Simulation summary

CLi2O3 (C2/m); LDA; mean atomic volume: 8.2 Å3/atom [measured: CLi2O3 (C2/c): volume = 9.88 Å³/atom (diffraction)]
Au2Ni3Sn2 (Cm), -2.4% uniaxial strain along [010], other dimensions held; r2SCAN; N(E) within ~0.2 eV of EF: 0.600 states/eV per atom
Co3Ga9Mg2 (Cmcm); PBE; magnetization M: 0.00 μB/atom
Ge2NbTi (Cmmm), at 10 GPa; LAK; N(E) within ~0.2 eV of EF: 0.416 states/eV per atom; mean magnitude of the group velocity on the Fermi surface: 4.676 10⁵ m/s
HgPbSSe (P3m1); PBEsol; mean atomic volume: 31.7 Å3/atom
Ag2Y (P6/mmm), on the lattice of YGa2; MACE-MPA-0 (machine-learned potential) (remark: without LO-TO splitting); maximum zone-center phonon frequency (no LO-TO splitting): 295 cm^-1
LiAuTaBr6 (R3); rev-vdW-DF2; E_form: -0.99 eV per atom
Ag3SI (R3); PBE; mean atomic volume: 24.1 Å3/atom [measured: volume = 23.06 Å³/atom (diffraction)]